Computed values

At the PBEsol level, CaAl2C2 (P-3m1) shows a static dielectric constant κ of 19.6.
According to r2SCAN+rVV10, InSnO₃F (#38) has a calculated Kane parameter Ep for the transition across the lowest direct bandgap of 0.52 eV.
According to r2SCAN, SrY₃Te₄ (#221) has a V/N of 30.8 Å^3/atom.
At the r2SCAN, from the optical spectrum level, YMgAg (P-62m) shows a conduction-electron plasma energy of 3.85 eV.
At the PBEsol level, LuIr2Be2 (I4/mmm) (wavelength: 633, thickness: 10) shows a lowest plasma energy Ep over electric-field directions of 4.21 eV, a ratio of the second-largest to the largest principal plasma energy of 0.88, a 633 nm reflectivity of 60 %, a plasmonic quality factor −ε1/ε2 at 633 nm of 0.00, a color coordinate L* of 82 and a color coordinate a* of -2.
Experimentally, TiSb (P63/mmc) has a formation enthalpy of -127 kJ/mol (give or take 0.025, at 298 K, by direct synthesis calorimetry). According to r2SCAN, NiAs-type TiSb (non-spin-polarized) has a ΔEf of -0.57 eV/atom.
According to r2SCAN+D4, RhBi₃ (#62) has a total magnetic moment per atom of 0.00 μB/atom.
According to r2SCAN, Li3IrPd2 (P4/mmm) has a mass per unit volume of 8.61 g/cm^3.